DFT results

CaCN2 [R-3m, no. 166], +1.2% uniaxial strain parallel to [11-20]
functional: GGA-PBE
remark: without LO-TO splitting
highest zone-center phonon frequency: 2047 cm-1
measured: unstrained CaCN2 (R-3m): highest zone-centre phonon = 2031 cm⁻¹ (powder, IR absorption)

Cu2NiAl [Fm-3m]
functional: r2SCAN+rVV10
remark: without LO-TO splitting
highest zone-center phonon frequency: 321 cm-1

In3GaPSb3 [Pmm2, no. 25]
functional: MACE-MPA-0 (machine-learned potential)
remark: without LO-TO splitting
highest zone-center phonon frequency: 278 cm-1

WPt3 [I4/mmm, no. 139], ε_biax = -2.25% in the (001) plane
functional: RPBE
remark: without LO-TO splitting
highest zone-center phonon frequency: 192 cm-1

rhombohedral Sb [R-3m], -1% uniaxial strain along [11-20]
functional: GGA-PBE
remark: without LO-TO splitting
highest zone-center phonon frequency: 152 cm-1
measured: unstrained Sb (rhombohedral beta-antimony, R-3m): highest zone-centre phonon = 150.1 cm⁻¹ (Raman microscopy)

In2VCS [P-6m2, no. 187]
functional: SevenNet-0 (machine-learned potential)
remark: without LO-TO splitting
highest zone-center phonon frequency: 489 cm-1

CoFe2Ni [Cmmm, no. 65]
functional: EAM (force field)
remark: without LO-TO splitting
highest zone-center phonon frequency: 297 cm-1

TiHfSi4 [F222]
functional: MACE-MPA-0 (machine-learned potential)
remark: without LO-TO splitting
highest zone-center phonon frequency: 334 cm-1

ordered Ga0.5Al0.5Sb [P-4m2, no. 115], ε_biax = -3% in the (001) plane
functional: RPBE
remark: without LO-TO splitting
highest zone-center phonon frequency: 325 cm-1

fluorite CdF2 [Fm-3m, no. 225], ε_biax = +2.4% in the (111) plane
functional: GGA-PBE
remark: without LO-TO splitting
highest zone-center phonon frequency: 284 cm-1
measured: unstrained CdF2 (Fm-3m): highest zone-centre phonon = 315 cm⁻¹ (300 K, Raman scattering)

NbAl5 [P6322, no. 182], -1.6% uniaxial strain parallel to [0001]
functional: PET-MAD-S 1.6 (machine-learned potential)
remark: without LO-TO splitting
highest zone-center phonon frequency: 377 cm-1

C15 Laves phase TaV2, uniaxial strain ∥ [001]: +2%, transverse dimensions constant
functional: GGA-PBEsol
remark: without LO-TO splitting
highest zone-center phonon frequency: 358 cm-1

InBNP [P3m1, no. 156]
functional: PET-OMAD-S+D3(BJ) (machine-learned potential)
remark: without LO-TO splitting
highest zone-center phonon frequency: 808 cm-1

Al4P2AsSb [P-42m, no. 111], -1.2% uniaxial strain parallel to [110]
functional: GFN1-xTB (tight binding)
remark: without LO-TO splitting
highest zone-center phonon frequency: 399 cm-1

CdHg2Se2Te [Imm2, no. 44]
functional: MACE-MPA-0 (machine-learned potential)
remark: without LO-TO splitting
highest zone-center phonon frequency: 117 cm-1

cubic perovskite YAlO3 [Pm-3m, no. 221]
functional: r²SCAN
remark: without LO-TO splitting
highest zone-center phonon frequency: 790 cm-1

RhCuAl2 [P4/mmm, no. 123]
functional: PET-OMAD-S (machine-learned potential)
remark: without LO-TO splitting
highest zone-center phonon frequency: 363 cm-1

Ti2MoIrSi4 [Pm, no. 6]
functional: PET-MAD-S 1.6 (machine-learned potential)
remark: without LO-TO splitting
highest zone-center phonon frequency: 470 cm-1

GeSb2S4, 2D form
functional: GGA-PBE
remark: without LO-TO splitting
highest zone-center phonon frequency: 285 cm-1

CrCl3, 2D form
functional: GGA-PBE
remark: without LO-TO splitting
highest zone-center phonon frequency: 366 cm-1

Na2TaNbO6 [R3, no. 146], (0001) biaxial strain, ε∥ = +1.5%, ε⊥ = 0
functional: PET-OMat-S (machine-learned potential)
remark: without LO-TO splitting
highest zone-center phonon frequency: 747 cm-1

Sb2PAs [P-4m2, no. 115]
functional: PET-OMAD-S (machine-learned potential)
remark: without LO-TO splitting
highest zone-center phonon frequency: 202 cm-1

TaWC2 [P4/mmm]
functional: SevenNet-l3i5 (machine-learned potential)
remark: without LO-TO splitting
highest zone-center phonon frequency: 441 cm-1

Sr2HfTaO6 [P4/mmm]
functional: MACE-MPA-0 (machine-learned potential)
remark: without LO-TO splitting
highest zone-center phonon frequency: 681 cm-1